DFT results

Calculations on perovskite-type RbNbO3 (Amm2) with HSE06 yield a calculated VBM–CBM gap of 3.50 eV. With PBEsol, we obtain for the titanium vanadium niobium oxide TiV2NbO8 (Pm) (uniaxial strain ε = +1.5% along [001]) a net magnetization of 0.21 μB/atom. Calculations on L12 Cu3Au with EAM (force field) yield a longitudinal sound velocity vl (polycrystalline) of 3.351 km/s, a polycrystalline transverse sound velocity of 1.413 km/s and a Debye temperature from elastic constants of 201.3 K. In experiments on it, the Debye temperature is 285 K (calorimetric, ordered). With PBE, we obtain for the scandium lead tin oxide Sc2PbSnO6 (P4/mmm) a mass density of 6.184 g/cm³, a ⟨dNN⟩ of 2.198 angstrom, a cell parameter a of 4.094 angstrom, a c lattice constant of 8.198 angstrom and a ⟨d⟩ from the Sn site to its 12 NNs of 2.776 angstrom. With PBEsol, we obtain for a sheet of WMoTe4 (+1% biaxial strain in its plane) a softest optical mode frequency at q = 0 (negative if unstable) of 71.96 cm^-1. With rSCAN, we obtain for TaZrCN (R3m) (remark: doubtful: it includes the strain energy of another functional's geometry) a ΔHf of -1.29 eV/atom. Calculations on the molybdenum rhenium sulfide Mo3ReS8 (Pmm2) with GFN1-xTB (tight binding) (remark: doubtful: it relaxed to a cell whose proportions differ from the given one's by over 8%) yield a mean atomic volume of 17.7 Å3/atom. Calculations on rocksalt ZrC with PBE yield a mean atomic volume of 13.0 Å3/atom. Experimentally, ZrC (Fm-3m) has a volume of 12.98 Å³/atom (298 K, diffraction). With PBEsol, we obtain for Ba2MnVO6 (Pmm2) (+3% biaxial strain in the (001) plane) a maximum first-shell bond length around manganese of 2.131 angstrom and a lattice strain Δd/d0 of the (001) planes of -2.253 %. Calculations on ordered AlP0.5Sb0.5 (P3m1) (-1.5% strain along [11-20], no Poisson relaxation) with PBEsol (remark: doubtful: the gap is so narrow that the bands may be inverted) yield an electron band mass of 0.17 m0. With PBEsol, we obtain for the yttrium scandium nitride Y2Sc3N5 (I4/mmm) a softest optical mode frequency at q = 0 (negative if unstable) of 126.5 cm^-1. Calculations on Mn2IrPd (P4/mmm) with PET-OMat-S (machine-learned potential) (remark: not the ground state) yield an elastic modulus C44 of 92.42 GPa, a Poisson's ratio νH in the Hill approximation of 0.305, a longitudinal sound velocity vl (polycrystalline) of 4.367 km/s, a polycrystalline transverse sound velocity of 2.315 km/s and a Debye temperature from elastic constants of 314.7 K.